According to optB86b-vdW, Al₃Fe₂RhZr₃ (P-62m, No. 189) has a density of electronic states g(E) within roughly 0.2 eV on either side of the Fermi level of 0.785 states/eV per atom.
At the GGA-PBEsol level, CrVO4-type PVO₄ (Cmcm, No. 63) (parallel magnetic moments) shows a magnetic moment per atom of 0.3 μB/atom.
At the SevenNet-l3i5 (machine-learned potential) level, RuCo8 (I4/mmm) shows a GH of 77.59 GPa, a Young's modulus (Voigt–Reuss–Hill average) of 199.7 GPa, an elastic constant C11 of 291.9 GPa, an elastic constant C12 of 36.71 GPa, an elastic constant C13 of 140.0 GPa and an elastic constant C33 of 188.7 GPa.
At the SevenNet-0 (machine-learned potential) level, BiLaSrBaO₆ (Cm, No. 8) (remark: without LO-TO splitting) shows a top zone-centre optical mode of 576 cm^-1.
According to GGA-PBEsol, VRhCoPd (Pmmm) (remark: doubtful) has an average volume per atom of 13 A^3/atom.
At the r²SCAN level, Hg₂SnPbSe₄ (R3m, No. 160) shows an average volume per atom of 26 A^3/atom.
According to DFT-LDA, BiNa₂Cs (Fm-3m, No. 225) has an average volume per atom of 32 A^3/atom.
According to DFT-LDA, SnSb₃ (I4/mmm, No. 139) (remark: doubtful: it includes the strain energy of another functional's geometry) has an energy relative to the R-3m phase of 2.44 meV per atom.
At the HSE level, W₃HfN₂ (P4mm, No. 99) shows an elastic constant C33 of 566.8 GPa, an elastic constant C44 of 151.0 GPa, an isotropic Poisson ratio (VRH) of 0.269, a speed of sound (longitudinal, polycrystalline) of 5.805 km/s, a polycrystalline shear wave velocity of 3.265 km/s and a Debye temperature from elastic constants of 466.4 K.
According to GGA-PBEsol, Al₄Ru₂Ni₄Co (P3m1, No. 156) (strained +1.5% in shear between [11-20] and [1-100]) has a density of electronic states g(E) within roughly 0.4 eV on either side of the Fermi level of 0.948 states/eV per atom, a degree of spin polarisation around EF of -8.73 %, a largest on-site spin moment of 0.294 Bohr magnetons, a strain energy of 0.584 meV per atom and a shearing stress (τ) of 0.987 GPa.
At the PET-MAD-S 1.6 (machine-learned potential) level, HfSrF₆ (R-3, No. 148) shows an average volume per atom of 21 A^3/atom. As measured, HfSrF6 (P21/c) has a volume of 15.94 Å³/atom (293 K, diffraction).
At the r²SCAN level, Mn₆C₂O (P-42₁m, No. 113) shows a mass density of 6.072 g/cm3, an average nearest-neighbour interatomic distance of 1.980 Å, a cell parameter a of 4.757 Å and a unit cell dimension c of 8.933 Å.
At the SevenNet-0 (machine-learned potential) level, Al₅CoRh₄ (P4/mmm, No. 123) shows a GH of 47.05 GPa, a Young's modulus (Voigt–Reuss–Hill average) of 130.3 GPa, an elastic constant C11 of 234.4 GPa, an elastic constant C12 of 165.8 GPa, an elastic constant C13 of 166.9 GPa and an elastic constant C33 of 222.4 GPa.
At the PET-MAD-S 1.6 (machine-learned potential) level, TaNb4W5 (P4/mmm) shows a GH of 57.95 GPa, a Young's modulus (Voigt–Reuss–Hill average) of 155.8 GPa, an elastic constant C11 of 240.3 GPa, an elastic constant C12 of 129.0 GPa, an elastic constant C13 of 129.4 GPa and an elastic constant C33 of 240.1 GPa.
At the r2SCAN+D3(BJ) level, TiHf₃S₄Se₄ (P-3m1, No. 164) ((0001)-plane biaxial strain: +1.5%) shows a relative change in the (0001) interplanar spacing of -0.707 %.
At the r²SCAN level, IrGe (Pnma, No. 62) (P = 6 GPa) shows a density of electronic states g(E) within roughly 0.2 eV on either side of the Fermi level of 0.490 states/eV per atom.
According to r²SCAN, GaZn₃Ag₄Ca₂ (P-4m2, No. 115) has an average volume per atom of 20 A^3/atom.
According to optB88-vdW, C₆H₈Cl₄Hg₂N₂ (P-1, No. 2) has an average electron effective mass of 2.09 m_e.
At the GGA-PBEsol level, GaMn₂Ta (P4/mmm, No. 123) shows a min. optical phonon freq. at Γ (imag. as negative) of 151.1 cm^-1.
At the MS0 level, Ga₂AlCo₂ (P-3m1, No. 164) shows a formation energy per atom of -0.3 eV atom⁻¹.
According to HSE, SnAl₂ZnO₆ (R3, No. 146) has a formation energy per atom of -2.4 eV atom⁻¹.
According to mBJ, NaNCO (R3m, No. 160) has a theoretical direct band gap of 7.825 eV.
According to MACE-MPA-0 (machine-learned potential), Cd₂PdY₃ (P-3m1, No. 164) has a GH of 28.01 GPa, a Young's modulus (Voigt–Reuss–Hill average) of 73.29 GPa, an elastic constant C11 of 104.0 GPa, an elastic constant C12 of 50.87 GPa, an elastic constant C13 of 37.34 GPa and an elastic constant C33 of 114.3 GPa.
At the GGA-PBEsol level, Mn₈TaZr₃ (R3m, No. 160) (ferromagnetic) shows a cell parameter a of 4.862 Å, a unit cell dimension c of 23.84 Å, a mass density of 9.125 g/cm3 and an average nearest-neighbour interatomic distance of 2.555 Å.
At the SevenNet-0 (machine-learned potential) level, Ag₃Pt₂ (I4/mmm, No. 139) shows an elastic constant C44 of 33.43 GPa, an isotropic Poisson ratio (VRH) of 0.412, a speed of sound (longitudinal, polycrystalline) of 3.498 km/s, a polycrystalline shear wave velocity of 1.354 km/s and a Debye temperature from elastic constants of 178.3 K.
According to HLE17, Mg2GeO4 (Fd-3m) (at 10 GPa) has an average electron effective mass of 0.38 m_e.
According to GGA-PBEsol, SbGaO₃ (R3m, No. 160) has a theoretical direct band gap of 3.358 eV.
At the r²SCAN level, ReCs₂F₆ (P-3m1, No. 164) ((0001)-plane biaxial strain: -1.5%) shows a cell parameter a of 6.202 Å, a unit cell dimension c of 5.031 Å, a mass density of 5.609 g/cm3, an average nearest-neighbour interatomic distance of 2.227 Å, a smallest first-neighbour distance of fluorine of 1.975 Å and a maximum distance from F to its first-shell neighbors of 1.975 Å. Experimentally, unstrained ReCs2F6 (trigonal, P-3m1) has a = 6.32, c = 4.99 Å.
At the r²SCAN level, TaPt2Ni (I4/mmm) shows a cell parameter a of 3.859 Å, a unit cell dimension c of 7.800 Å, a mass density of 18.01 g/cm3, an average nearest-neighbour interatomic distance of 2.728 Å, a smallest first-neighbour distance of nickel of 2.728 Å and a maximum distance from Ni to its first-shell neighbors of 2.743 Å.
According to HSE, GaKGeO₄ (I-4, No. 82) has a theoretical direct band gap of 5.480 eV.
At the HSE level, Bi₂Sb₂Se₃Te₃ (Pm, No. 6) (remark: doubtful: it includes the strain energy of another functional's geometry) shows a formation energy per atom of 0.0 eV atom⁻¹.
According to rev-vdW-DF2, PdO₂F₅ (P1, No. 1) (P = 0.5 GPa) (remark: doubtful) has a refractive index n (λ = 589 nm) of 1.641 and an imaginary part of the refractive index at 589 nm of 1.575.